Computed values

Compound  Symmetry  System  Method  Remark  Result  experimental value
tetragonal NaAg4Br5  I4/mmm, no. 139  -0.8% biaxial strain in the (001) plane  MACE-MPA-0 (machine-learned potential)  -  ΔE vs. the undeformed cell 0.492 meV per atom; ⟨σ∥⟩ (tension positive) -0.397 GPa  -
orthorhombic tridymite (SiO2)  C2221  -3% uniaxial strain along [001], other dimensions held  LDA  -  ΔE vs. the undeformed cell 3.232 meV per atom; uniaxial stress (tension positive) -2.011 GPa  -
monoclinic SnSTe  C2/m, no. 12  +1.6% biaxial strain in the (100) plane, other dimensions held  r2SCAN+rVV10  -  average nearest-neighbour interatomic distance 2.727 angstrom; min. Sn–1NN distance 2.632 angstrom; maximum distance from Sn to its first-shell neighbors 2.918 angstrom  -
trigonal Cd2Hg2SSe3  P3m1, no. 156  -  Stillinger-Weber (force field)  without LO-TO splitting  highest-frequency Γ mode without LO–TO splitting 341 1/cm  -
TiCr2SiC4  P3m1  -  PBEsol  doubtful; without LO-TO splitting  highest-frequency Γ mode without LO–TO splitting 747 1/cm  -
hexagonal Sr3ZnGe3Si2  P-62m, no. 189  -  MACE-MPA-0 (machine-learned potential)  -  enthalpy of formation -0.30 eV per atom  -
MnZn5  Cmmm  -  PBEsol  -  cell volume per atom 13.3 Å3/atom  -
tetragonal GaAsO4  I-4, no. 82  -  PBEsol  -  enthalpy of formation -1.47 eV per atom  GaAsO4 (P3121): formation enthalpy = -1.739 eV/atom (298 K)
cubic Ba2AlNbO6  Fm-3m, no. 225  +3% uniaxial strain along [111], other dimensions held  HSE06  -  computed band gap Eg 4.32 eV  -
1:2 ordered perovskite Ba3CaTa2O9  -  -  HSE06  -  mass per unit volume 7.229 g/cm3; average nearest-neighbour interatomic distance 2.177 angstrom; cell length a 5.901 angstrom; lattice parameter c 7.297 angstrom; ⟨d⟩ from the Ca site to its 6 NNs 2.271 angstrom  a = 5.903, c = 7.274 Å (powder, time-of-flight neutron diffraction)
monoclinic PtAg4Sn  C2/m, no. 12  -  r2SCAN  -  enthalpy of formation -0.04 eV per atom  -
monoclinic Sn2SiN4  P21/m, no. 11  -  PBEsol  doubtful  mean electronic dielectric constant ε∞ 5.704; orientationally averaged refractive index in the long-wavelength limit 2.388  -
rhombohedral MgCd2WO6  R3, no. 146  at 5 GPa  PBEsol  -  cell volume per atom 11.2 Å3/atom  -
Rh4Bi4Se3S  R3  +1.6% uniaxial strain along [11-20], other dimensions held  evGW0@PBEsol  -  computed band gap Eg 0.64 eV  -
cubic HfAuMg2  F-43m, no. 216  -  r2SCAN  -  average DOS within approximately ±0.2 eV of the Fermi level 0.439 states/eV per atom  -
monoclinic YLuNb2O8  C2, no. 5  -  LDA  doubtful  electron effective mass m* 1.42 m_0  -